Computed values

Formula  Space group  System  Functional  Remark  Result  measured
Mg3Ni3As4  P-43m  -  MS2  doubtful  DOS near E_F (about ±0.2 eV) 0.509 states/eV per atom  -
SrAu2  P6/mmm  -0.5% biaxial strain in the (0001) plane  GGA-PBE  -  DOS near E_F (about ±0.2 eV) 0.327 states/eV per atom; ⟨v_F⟩ 8.054 10⁵ m/s; total energy per atom referenced to zero strain 0.643 meV atom⁻¹; direction-averaged in-plane stress σ_ip (positive for tension) -0.722 GPa  -
Y3InN4  Pm-3m  -  GGA-PBE  -  E_f -1.25 eV atom⁻¹  -
MgCu2-type ZrFe2  -  -0.75% uniaxial strain along [110]  GGA-PBEsol  -  calculated band gap E_g 0.00 eV  -
CrSi2  P6422  at 1.5 GPa  GGA-PBE  -  calculated band gap E_g 0.35 eV  CrSi2 (P6222) at ambient pressure: band gap 0.35 eV
CdMgTe2  P3m1  +1.6% biaxial strain in the (0001) plane  HSE06@PBE  -  calculated direct band gap 1.996 eV  -
BAl3N4  Pmm2  -  GGA-PBE  -  lowest zone-center optical phonon frequency (negative if imaginary) 205.2 cm⁻¹  -
La2In3Sn2Pb  Pmmm  -  PET-MAD-S 1.6 (machine-learned potential)  -  average volume per atom 27.2 Å^3/atom  -
HgZn2S3  P63mc  -  PBE0@PBE  -  calculated direct band gap 2.309 eV  -
Co2PdNi  P-6m2  -  EAM (force field)  -  lowest zone-center optical phonon frequency (negative if imaginary) 79.46 cm⁻¹  -
Ca2TiMnO6  P4/mmm  on the lattice of Sr2TiMnO6  GGA-PBE  -  largest on-site spin moment 2.677 Bohr magnetons  -
ordered Hf0.5Zr0.5S2  P-4m2  -  r²SCAN  doubtful: it includes the strain energy of another functional's geometry  E_f -1.55 eV atom⁻¹  -
WTaCAl  R3m  -  GGA-PBE  -  ρ_calc 11.77 g/cc; average nearest-neighbor distance ⟨d_NN⟩ 2.317 Å; a 3.062 Å; unit-cell edge length c 21.06 Å; average nearest-neighbor distance at the 3-coordinate Ta site 2.167 Å  -
Li2AgPb  F-43m  -  PET-OMAD-S (machine-learned potential)  -  G_H 15.52 GPa; Hill Young's modulus E_H 41.66 GPa; elastic tensor component C11 49.04 GPa; elastic tensor component C12 41.53 GPa; elastic tensor component C44 35.70 GPa; Voigt-Reuss-Hill Poisson ratio ν_VRH 0.342  -
cubic ZnS  -  -  GGA-PBE  without LO-TO splitting  highest Γ-point phonon frequency 280 cm⁻¹  highest zone-centre phonon 277 cm⁻¹ (Raman scattering at room temperature)
NbP  I41md  at 7.5 GPa  optB88-vdW  -  calculated band gap E_g 0.00 eV  NbP (I41md) at ambient pressure: band gap 0 eV (a metal, no gap)
In6P2AsSb3  Pmm2  -  r²SCAN  without LO-TO splitting  highest Γ-point phonon frequency 290 cm⁻¹  -
rhombohedral double perovskite Ba2BiSbO6  -  -  GGA-PBE  -  E_f -2.01 eV atom⁻¹  -
LiMnO2  Pmmn  +1.5% biaxial strain in the (010) plane  r²SCAN  -  largest on-site spin moment 3.616 Bohr magnetons; total energy per atom referenced to zero strain 3.444 meV atom⁻¹; direction-averaged in-plane stress σ_ip (positive for tension) 4.159 GPa  LiMnO2 (Pmmn): ordered moment 3.69 μB (for Mn, at 11 K, by neutron diffraction, on a powder)
Sn5Ge  F222  -  GFN1-xTB (tight binding)  -  average volume per atom 21.4 Å^3/atom  -
NaGdSSe  R3m  -1.5% biaxial strain in the (0001) plane  MACE-MPA-0 (machine-learned potential)  -  average volume per atom 24.6 Å^3/atom  -
GeS  R3m  -1% biaxial strain in the (0001) plane  DFT-LDA  -  average volume per atom 18.5 Å^3/atom  unstrained GeS (Pnma): volume 20.48 Å³/atom (diffraction)
ZrSnTe4  P3m1  -0.8% biaxial strain in the (0001) plane  PBE+D3(BJ)  -  DOS near E_F (about ±0.2 eV) 0.430 states/eV per atom; total energy per atom referenced to zero strain 0.989 meV atom⁻¹; direction-averaged in-plane stress σ_ip (positive for tension) -0.619 GPa  -
SrIn2S4  Cccm  +1.5% shear strain between [010] and [100]  GGA-PBE  -  hole effective mass m_h* harmonically averaged over directions 1.004 mₑ; total energy per atom referenced to zero strain 0.310 meV atom⁻¹; σ_shear 0.246 GPa  -
BaSnO2  P4mm  -2.25% biaxial strain in the (001) plane  PET-OMAD-S (machine-learned potential)  -  average volume per atom 18.2 Å^3/atom  -
ordered Sn0.0625Ge0.0625Si0.875  P-42m  +1.5% uniaxial strain along [001]  r²SCAN  -  average lateral strain -0.402 %  -
ordered WS1.5Se0.5  P3m1  +1% biaxial strain in the (0001) plane, other dimensions held  GGA-PBE  -  calculated band gap E_g 0.80 eV  -
W2MoS3Se3  -  sheet, +3.6% uniaxial strain in its plane, at right angles to a shortest lattice vector  r²SCAN  doubtful  electron affinity (EA) 4.07 eV  -
NiAs  Cmc21  -  PET-OMat-S (machine-learned potential)  doubtful  average volume per atom 14.4 Å^3/atom  volume 14.27 Å³/atom (diffraction)
RbBa4Sb3O  I4/mcm  +1% biaxial strain in the (001) plane  GGA-PBE  -  a 9.144 Å; unit-cell edge length c 16.56 Å; ρ_calc 4.874 g/cc; average nearest-neighbor distance ⟨d_NN⟩ 2.896 Å; shortest bond length from O to its first coordination sphere 2.545 Å; longest O bond length in the first coordination shell 2.545 Å  unstrained RbBa4Sb3O (I4/mcm): a = 8.937 Å (X-ray diffraction)
Na3PO4  I-42m  on the lattice of Na3VO4  GGA-PBE  without LO-TO splitting  highest Γ-point phonon frequency 926 cm⁻¹  -
Li2CdPb  Fm-3m  -  GGA-PBEsol  -  DOS near E_F (about ±0.2 eV) 0.322 states/eV per atom; ⟨v_F⟩ 10.60 10⁵ m/s; G_H 19.09 GPa; Hill Young's modulus E_H 48.96 GPa; elastic tensor component C11 47.08 GPa; elastic tensor component C12 32.65 GPa  -